Simulation summary

Mg2ZnSe2Te (space group I-4m2), +3.38% shear strain between [100] and [001] by GW (G0W0@r2SCAN) -> computed E_gap 3.16 eV
Cu₃Si₂GeP₆ (space group C2) by PBEsol+D3 -> average DOS within approximately ±0.4 eV of the Fermi level 0.323 states/eV per atom
infinite-layer SrCuO2 (space group P4/mmm), -1.2% biaxial strain in the (100) plane by LAK -> computed E_gap 0.00 eV; vs experiment: unstrained SrCuO2 (phase not stated): optical gap 1.8 eV
Li2AgCl (space group Cmcm) by GAM -> volume per atom 19.7 A^3/atom
Mg₄SnSiO₈ (space group P3m1), -1% uniaxial strain parallel to [11̄00] by HSE06+BSE -> binding energy of the first direct exciton 0.772 eV, n(589 nm) with excitonic effects 1.856
SrAg2Se2 (space group C2/c) by PBEsol (remark: doubtful: it relaxed to a cell whose proportions differ from the given one's by over 8%) -> CBM effective mass 0.16 m₀
MgLi₂GeS₄ (space group I4̄2m) by HSE06 -> volume per atom 20.6 A^3/atom
palladium dichloride (space group Pa3̄) by r2SCAN -> volume per atom 19.4 A^3/atom; vs experiment: PdCl2 (Pnnm): volume 23.33 Å³/atom (diffraction)
Hf₂Zr₂Al₃ (space group P6/mmm), (0001) plane strained biaxially by -1% by N12-SX -> average DOS within approximately ±0.2 eV of the Fermi level 0.302 states/eV per atom
Fe₃Ni (space group Cmmm) by HSE06 -> computed E_gap 0.00 eV
InMnVH6 (space group P312) by PBEsol -> calculated density 4.215 g cm⁻³, ⟨dNN⟩ 1.749 Å, lattice constant a 4.183 Å, length of lattice vector c 5.894 Å, ⟨d⟩ from the H site to its 2 NNs 1.735 Å
Pd₃S (space group Cmcm), +3% [100] uniaxial strain, lateral dimensions fixed by r2SCAN -> average DOS within approximately ±0.2 eV of the Fermi level 0.377 states/eV per atom, total energy per atom referenced to zero strain 9.576 meV per atom, uniaxial tensile stress (negative in compression) 6.063 GPa